Simulation summary

According to PET-OMat-S (machine-learned potential), Mn$_{2}$OSe in I$\bar{4}$2d (constrained to the Zn$_{2}$OSe lattice) has a lowest optical phonon frequency at Γ (imaginary shown as negative) of 52.94 cm⁻¹.

At the AM05 level, SnHg$_{4}$Se$_{5}$ in I$\bar{4}$ (remark: doubtful) shows an electron band mass of 0.64 mₑ.

At the PET-MAD-S 1.6 (machine-learned potential) level, Ca$_{4}$TeO$_{3}$ in Pm$\bar{3}$m shows a compression modulus of 68 GPa.

According to HSE06 hybrid DFT, SrGdAu2Ga2 in P-3m1 has a magnetic moment per atom of 1.2 μ_B/atom.

According to AM05, LiNi$_{7}$ in Fm$\bar{3}$m (constrained to the PtNi$_{7}$ lattice) has a density of states within about 0.2 eV of the Fermi energy of 1.245 states/eV per atom, a spin polarization near the Fermi level of -68.36 % and a largest local magnetic moment (spin contribution) of 0.568 μB.

According to PET-MAD-S 1.6 (machine-learned potential), Li$_{2}$TlCl$_{3}$ in Immm has a lowest optical phonon frequency at Γ (imaginary shown as negative) of 39.34 cm⁻¹.

According to HISS, WMoPt2 in Pmmm has a compression modulus of 335 GPa.

According to HISS+SOC, Cu6MgAl in Fm-3m has a calculated band gap of 0.0 eV.

According to r²SCAN+rVV10, LaCuTe in P-6m2 has a density of states within about 0.2 eV of the Fermi energy of 0.200 states/eV per atom.

At the DFT (PBEsol) level, TaIrCu$_{2}$ in I4/mmm shows an elastic stiffness coefficient c$_{13}$ of 186.5 GPa, an elastic stiffness coefficient c$_{33}$ of 272.5 GPa, an elastic stiffness coefficient c$_{44}$ of 135.2 GPa, a Drude plasma energy ħω_p averaged over directions of 5.430 eV, a bare in-plane plasma frequency ω$_{p}$,ab of 6.173 eV and a c-axis Drude plasma frequency of 3.500 eV.

According to r2SCAN meta-GGA, Ag$_{3}$NbS$_{2}$TeSe in Cm (+1% (001) biaxial strain) has a static dielectric constant ε$_{0}$ of 6.

At the r2SCAN meta-GGA level, Ag$_{2}$AlInO$_{4}$ in C2/m shows an electron band mass of 0.39 mₑ.

According to DFT (PBEsol), CuSnSb$_{2}$ in Cmmm has a ΔE$_{f}$ of 0.1 eV per atom.

According to DFT (PBEsol), Be2Zn4Se4STe in P1 has a static dielectric constant ε$_{0}$ of 10.

At the N12 level, In3Ga3P4Sb2 in P3m1 shows a mean atomic volume of 25 Å^3/atom.

According to HSE06 hybrid DFT, PdNiAuIn in Pmmm has a calculated band gap of 0.0 eV.

According to PET-OMat-S (machine-learned potential), V$_{2}$Pd in P4/nmm has a mean atomic volume of 14 Å^3/atom.

According to HSE06 hybrid DFT, Rb$_{2}$CdI$_{3}$Cl in Immm has a calculated band gap of 2.8 eV.

According to r2SCAN meta-GGA, YPtAuAg in I-4m2 has an a of 4.223 angstrom, a unit-cell parameter c of 8.417 angstrom, a ρ$_{calc}$ of 13.03 g/cm3, a mean NN distance of 2.981 angstrom, a shortest center-to-vertex distance in the Ag coordination polyhedron of 2.981 angstrom and a maximum first-shell Ag–neighbour separation r$_{max}$ of 2.986 angstrom.

According to DFT (PBEsol), HfO2 in Pca21 (-4.5% uniaxial strain along [001]) (remark: without LO-TO splitting) has a highest optical phonon frequency at Γ of 746 cm⁻¹. Experiment gives unstrained HfO2 (P21/c) a highest zone-centre phonon of 773 cm⁻¹ (Raman scattering).

At the r2SCAN meta-GGA level, HfAu$_{2}$Zn in P4/mmm (remark: doubtful) shows a c-axis Drude plasma frequency of 5.476 eV.

According to DFT (PBEsol), SrCuTeF in P4/nmm (uniaxial strain ∥ [100]: +2.4%, transverse dimensions constant) (remark: doubtful) has a static dielectric constant ε$_{0}$ of 15.

At the HSE03+SOC level, MoB$_{3}$ in C2/m shows a density of states within about 0.2 eV of the Fermi energy of 0.263 states/eV per atom.

At the PET-MAD-S 1.6 (machine-learned potential) level, the rubidium potassium phosphide RbK₂P in Fm3̄m shows a mean atomic volume of 32 Å^3/atom.